Simulation summary

r2SCAN predicts that Nb2WMo2 [I4/mmm] has a volume of 16.5 A^3/atom.
PBEsol+DMFT gives Zr3Ti3Ga2P [P-62m] a largest lasting magnetic moment of any d shell in the paramagnetic regime of 0.150 μB, a largest equal-time local magnetic moment of any d shell of 1.632 μB and a mass enhancement factor of 1.115.
SevenNet-l3i5 (machine-learned potential) gives WNbS2Se2 [P-6m2] (remark: doubtful: it includes the strain energy of another functional's geometry) a formation energy from the elements of -0.77 eV per atom.
rVV10 gives ordered SiTe1.5S0.5 [Cm] a volume of 32.9 A^3/atom.
LC-ωPBE gives SrZnO2 [R-3m] ((0001) plane strained biaxially by +1.2%) a calculated E_gap of 9.16 eV. As measured, SrZnO2 (Pnma) has a band gap of 3.95 eV (nanostructure, optical absorption edge).
r2SCAN gives MgCd3SeTe3 [R3m] (remark: without LO-TO splitting) an ω_max(Γ) of 256 1/cm.
PET-MAD-S 1.6 (machine-learned potential) predicts that K2LiAs [R3m] (remark: without LO-TO splitting) has an ω_max(Γ) of 286 1/cm.
LDA predicts that GaAsSiTe [P3m1] has a volume of 24.6 A^3/atom.